DFT results

PBEsol gives the barium copper indium sulfide BaCu2InS4 (space group I-42m, no. 121) a second-order elastic constant C33 of 64.53 GPa, a second-order elastic constant C44 of 20.50 GPa, a ν (Hill average) of 0.342, a longitudinal sound velocity vl (polycrystalline) of 4.326 km/s, a transverse wave speed cT in a polycrystalline solid of 2.121 km/s and a Debye characteristic temperature from elastic data of 255.3 K.

PBEsol predicts that intermetallic BaGa4Zn3 (space group P4/mmm, no. 123) has a second-order elastic constant C33 of 112.5 GPa, a second-order elastic constant C44 of 34.22 GPa, a ν (Hill average) of 0.294, a longitudinal sound velocity vl (polycrystalline) of 3.877 km/s, a transverse wave speed cT in a polycrystalline solid of 2.093 km/s and a Debye characteristic temperature from elastic data of 257.6 K.

r2SCAN predicts that InGa2AlAs4 (space group I-4) has a second-order elastic constant C33 of 106.7 GPa, a second-order elastic constant C44 of 53.27 GPa, a ν (Hill average) of 0.251, a hardness (Vickers, empirical estimate) of 6.273 GPa, a longitudinal sound velocity vl (polycrystalline) of 4.999 km/s and a transverse wave speed cT in a polycrystalline solid of 2.881 km/s.

HSE06 predicts that Cd2Ba2P2O (space group I4/mmm, no. 139) has a second-order elastic constant C33 of 76.72 GPa, a second-order elastic constant C44 of 19.12 GPa, a ν (Hill average) of 0.270, a longitudinal sound velocity vl (polycrystalline) of 3.958 km/s, a transverse wave speed cT in a polycrystalline solid of 2.223 km/s and a Debye characteristic temperature from elastic data of 253.5 K.

PBEsol predicts that intermetallic MgPd2Ag3 (space group P6/mmm, no. 191) has a second-order elastic constant C33 of 220.9 GPa, a second-order elastic constant C44 of 38.61 GPa, a ν (Hill average) of 0.331, a longitudinal sound velocity vl (polycrystalline) of 4.427 km/s, a transverse wave speed cT in a polycrystalline solid of 2.224 km/s and a Debye characteristic temperature from elastic data of 282.6 K.

PBEsol gives intermetallic Ti2NbIr (space group P42/mmc, no. 131) a second-order elastic constant C33 of 353.9 GPa, a second-order elastic constant C44 of 57.85 GPa, a ν (Hill average) of 0.351, a longitudinal sound velocity vl (polycrystalline) of 5.373 km/s, a transverse wave speed cT in a polycrystalline solid of 2.572 km/s and a Debye characteristic temperature from elastic data of 343.7 K.

PBEsol predicts that the barium cadmium oxide BaCd2O3 (space group P-3m1, no. 164) has a second-order elastic constant C33 of 162.1 GPa, a second-order elastic constant C44 of 38.84 GPa, a ν (Hill average) of 0.368, a longitudinal sound velocity vl (polycrystalline) of 4.580 km/s, a transverse wave speed cT in a polycrystalline solid of 2.092 km/s and a Debye characteristic temperature from elastic data of 283.5 K.

PBEsol gives intermetallic MoRu3Al2 (space group P4/mmm, no. 123) a second-order elastic constant C33 of 353.2 GPa, a second-order elastic constant C44 of 135.8 GPa, a ν (Hill average) of 0.304, a longitudinal sound velocity vl (polycrystalline) of 6.499 km/s, a transverse wave speed cT in a polycrystalline solid of 3.451 km/s and a Debye characteristic temperature from elastic data of 481.1 K.

HSE06 predicts that SrLa2InN (space group P4/mmm) has a second-order elastic constant C33 of 104.4 GPa, a second-order elastic constant C44 of 44.80 GPa, a ν (Hill average) of 0.212, a longitudinal sound velocity vl (polycrystalline) of 4.478 km/s, a transverse wave speed cT in a polycrystalline solid of 2.706 km/s and a Debye characteristic temperature from elastic data of 294.5 K.

PBEsol gives the hafnium zirconium tin carbide HfZrSnC (space group P-3m1, no. 164) a second-order elastic constant C33 of 261.8 GPa, a second-order elastic constant C44 of 105.2 GPa, a ν (Hill average) of 0.233, a longitudinal sound velocity vl (polycrystalline) of 5.290 km/s, a transverse wave speed cT in a polycrystalline solid of 3.123 km/s and a Debye characteristic temperature from elastic data of 398.6 K.

LDA gives CaH2CdO2Cl2 (space group P3m1) a second-order elastic constant C33 of 68.10 GPa, a second-order elastic constant C44 of 18.02 GPa, a ν (Hill average) of 0.337, a longitudinal sound velocity vl (polycrystalline) of 4.804 km/s, a transverse wave speed cT in a polycrystalline solid of 2.380 km/s and a Debye characteristic temperature from elastic data of 326.2 K.

PBEsol gives Al2SiSe (space group I-42d, no. 122) a second-order elastic constant C33 of 95.08 GPa, a second-order elastic constant C44 of 39.61 GPa, a ν (Hill average) of 0.288, a longitudinal sound velocity vl (polycrystalline) of 6.043 km/s, a transverse wave speed cT in a polycrystalline solid of 3.300 km/s and a Debye characteristic temperature from elastic data of 383.6 K.

HSE06 predicts that intermetallic Sc2ZnAl3 (space group P63/mmc, no. 194) has a second-order elastic constant C33 of 162.1 GPa, a second-order elastic constant C44 of 63.50 GPa, a ν (Hill average) of 0.209, a longitudinal sound velocity vl (polycrystalline) of 6.914 km/s, a transverse wave speed cT in a polycrystalline solid of 4.196 km/s and a Debye characteristic temperature from elastic data of 528.4 K.

PBEsol predicts that Mg4ZrAg (space group P4/mmm) has a second-order elastic constant C33 of 65.30 GPa, a second-order elastic constant C44 of 59.17 GPa, a Drude ħω_p (rms average over x, y and z) of 4.527 eV, a Drude ħω_p (ab-plane component) of 5.196 eV, a c-axis Drude plasma frequency of 2.736 eV and an orientation-averaged ρλ product of 14.61 10⁻¹⁶ Ω m².

PBEsol gives BaAuMg2Si (space group I4mm) a second-order elastic constant C33 of 86.56 GPa, a second-order elastic constant C44 of 33.48 GPa, a Drude ħω_p (rms average over x, y and z) of 4.234 eV, a Drude ħω_p (ab-plane component) of 3.791 eV, a c-axis Drude plasma frequency of 5.003 eV and an orientation-averaged ρλ product of 18.17 10⁻¹⁶ Ω m².

PBEsol predicts that the calcium palladium arsenide CaPd2As2 (space group I4/mmm, no. 139) has a second-order elastic constant C33 of 155.8 GPa, a second-order elastic constant C44 of 33.61 GPa, a ν (Hill average) of 0.367, a longitudinal sound velocity vl (polycrystalline) of 4.414 km/s, a transverse wave speed cT in a polycrystalline solid of 2.026 km/s and a Debye characteristic temperature from elastic data of 256.5 K. As measured, CaPd2As2 (I4/mmm) has a Debye temperature of 276 K (ThCr2Si2-type, collapsed tetragonal, single crystal, calorimetric, low-temperature heat capacity).